rhombohedral Ge$_{2}$S$_{3}$H$_{2}$ (space group R$\bar{3}$), -1.5% biaxial strain in the (0001) plane by r2SCAN+D3(BJ) → effective mass of electrons 0.71 m₀
trigonal Ru$_{7}$RhNi$_{2}$ (space group P3m1) by optB88-vdW → density of states N(E) averaged over approximately E$_{F}$ ± 0.2 eV 0.997 states/eV per atom
rhombohedral Cu$_{8}$In$_{3}$Sn (space group R3m) by PET-MAD-S 1.6 (machine-learned potential) → elastic tensor component C$_{44}$ 32.38 GPa, Hill-averaged Poisson ratio 0.339, aggregate compressional wave velocity V$_{P}$ 4.002 km/s, shear sound speed (polycrystalline) 1.976 km/s, Debye temperature from elastic constants 269.1 K
L12 VCo$_{3}$, +1.6% biaxial strain in the (001) plane by r²SCAN → calculated density 8.843 g/cm^3, mean NN distance 2.461 Å, minimum first-shell distance around V 2.461 Å, longest V–neighbour distance in the first coordination sphere 2.498 Å, out-of-plane strain normal to (001) -1.442 %
rhombohedral Lu$_{2}$AsSb (space group R$\bar{3}$m), on the lattice of Y2AsSb by GAM → density of states N(E) averaged over approximately E$_{F}$ ± 0.2 eV 0.174 states/eV per atom, mean magnitude of the group velocity on the Fermi surface 6.687 10⁵ m/s
cubic Rb$_{2}$LiScH$_{6}$ (space group Fm$\bar{3}$m) by HSE (remark: without LO-TO splitting) → top zone-centre optical mode 1342 cm-1
rhombohedral Rh$_{3}$Ni$_{2}$ (space group R$\bar{3}$m) by GGA-PBEsol → magnetic moment 0.24 μB per atom
tetragonal Ba$_{4}$Zr$_{3}$TiO$_{12}$ (space group P4/mmm) by HSE03 → calculated minimum direct energy gap 3.124 eV
rhombohedral Sb$_{4}$Te$_{3}$ (space group R$\bar{3}$m), -4.5% uniaxial strain along [11-20] by r²SCAN → cell volume per atom 33.3 Å3/atom
orthorhombic Sn$_{2}$CdS$_{3}$ (space group Cmmm), Cmmm order by GGA-PBEsol → density of states N(E) averaged over approximately E$_{F}$ ± 0.4 eV 0.152 states/eV per atom, G$_{Hill}$ 30.09 GPa, E$_{Hill}$ 78.39 GPa, maximum phonon frequency at Γ (simulation cell) 210.4 cm-1, relative energy E$_{rel}$ (reference: I4/mmm ordering) 6.150 meV/atom, Hill-averaged Poisson ratio 0.303
monoclinic La$_{3}$AsS$_{3}$ (space group P2$_{1}$/m) by GGA-PBEsol → ΔH$_{f}$ -1.97 eV atom⁻¹
tetragonal AgAuZnSiS$_{4}$ (space group I$\bar{4}$), +2% biaxial strain in the (001) plane by GLLB-SC (remark: doubtful) → orientationally averaged effective hole mass (harmonic average) 1.047 m₀
ZrO2 (space group Pca21), +4.5% shear strain between [010] and [100] by r²SCAN → strain energy per atom 8.785 meV/atom, stress in shear 5.412 GPa
trigonal Hf$_{2}$CN$_{4}$ (space group P$\bar{3}$m1), +1% biaxial strain in the (0001) plane by HSE (remark: doubtful) → strain energy per atom 2.450 meV/atom
clinopyroxene MnGeO$_{3}$, spins alternating (001) planes by B1WC → magnetic moment 0.00 μB per atom
Sc2Sb2Se3Te3 (space group Imm2) by HSE → density of states N(E) averaged over approximately E$_{F}$ ± 0.2 eV 0.343 states/eV per atom
tetragonal Cd$_{4}$SSe$_{2}$Te (space group I$\bar{4}$2m) by SCAN0 → calculated energy gap 2.30 eV
tetragonal Y$_{6}$Ga$_{3}$O$_{2}$ (space group I4/mmm) by r²SCAN → elastic tensor component C$_{33}$ 134.3 GPa, elastic tensor component C$_{44}$ 31.48 GPa, Hill-averaged Poisson ratio 0.273, aggregate compressional wave velocity V$_{P}$ 5.061 km/s, shear sound speed (polycrystalline) 2.828 km/s, Debye temperature from elastic constants 332.5 K
hexagonal PuZn$_{2}$ (space group P6/mmm) by r²SCAN → cell volume per atom 18.7 Å3/atom [observed: PuZn2 (Fd-3m): volume = 19.47 Å³/atom (diffraction)]
monoclinic FeNi$_{2}$Co$_{2}$Pt$_{4}$ (space group Cm) by GGA-PBEsol → cell volume per atom 12.7 Å3/atom
tetragonal Cs$_{2}$Ca$_{2}$AsSb (space group P4mm) by HSE (remark: doubtful) → orientationally averaged effective hole mass (harmonic average) 1.372 m₀
monoclinic K$_{4}$ThSe$_{4}$ (space group C2/m) by GGA-PBEsol → ΔH$_{f}$ -1.36 eV atom⁻¹
monoclinic HgSbAs (space group C2/m) by TM (remark: doubtful: it includes the strain energy of another functional's geometry) → relative total energy (R3m phase taken as zero) 10.34 meV/atom
triclinic C$_{6}$H$_{16}$O$_{14}$ (space group P$\bar{1}$) by DSH → calculated energy gap 9.31 eV